{"formula": "BiSc6Se5", "sg": "C2/m", "xc": "r2SCAN", "average volume per atom [A^3/atom]": 21.4}
{"formula": "Nb2B3", "sg": "Cmcm", "xc": "r2SCAN", "average volume per atom [A^3/atom]": 10.1}
{"formula": "HfWSi", "sg": "Pnma", "xc": "vdW-DF-cx", "average volume per atom [A^3/atom]": 16.3}
{"formula": "LiSn2Te3", "sg": "P-3m1", "xc": "r2SCAN+rVV10", "average volume per atom [A^3/atom]": 28.7}
{"formula": "HfZr2N4", "sg": "Pnma", "xc": "r2SCAN", "average volume per atom [A^3/atom]": 12.4}
{"formula": "RbAgZrS3", "sg": "P21/m", "xc": "r2SCAN+rVV10", "average volume per atom [A^3/atom]": 24.2}
{"formula": "CaMg2Sb2", "sg": "P-3m1", "xc": "r2SCAN", "average volume per atom [A^3/atom]": 28.5, "experiment": "volume 28.51 Å³/atom (diffraction)"}
{"formula": "Mg2BiN", "sg": "Pnma", "xc": "HSE06", "average volume per atom [A^3/atom]": 20.2}
{"formula": "SrBiO2Br", "sg": "Cmcm", "xc": "HSE06+D3", "average volume per atom [A^3/atom]": 20.0, "experiment": "volume 20.88 Å³/atom (diffraction)"}
{"formula": "FeSbS", "sg": "P21/c", "xc": "rev-vdW-DF2", "average volume per atom [A^3/atom]": 16.5, "experiment": "volume 16.59 Å³/atom (diffraction)"}
{"formula": "Mg2HfN2", "sg": "P-3m1", "xc": "r2SCAN+rVV10", "average volume per atom [A^3/atom]": 13.3}
{"formula": "YGe3", "sg": "Cmcm", "xc": "r2SCAN", "average volume per atom [A^3/atom]": 20.7}
{"formula": "Ba5Nb3O13", "sg": "P63/m", "xc": "r2SCAN", "average volume per atom [A^3/atom]": 19.3}
{"formula": "Zr5SiSb3", "sg": "P6_3/mcm", "xc": "r2SCAN", "average volume per atom [A^3/atom]": 21.0}
{"formula": "ScAl2CON", "sg": "P3m1", "xc": "rev-vdW-DF2", "average volume per atom [A^3/atom]": 11.6}
{"formula": "Hf3Rh", "sg": "I-42m", "xc": "r2SCAN", "average volume per atom [A^3/atom]": 19.9}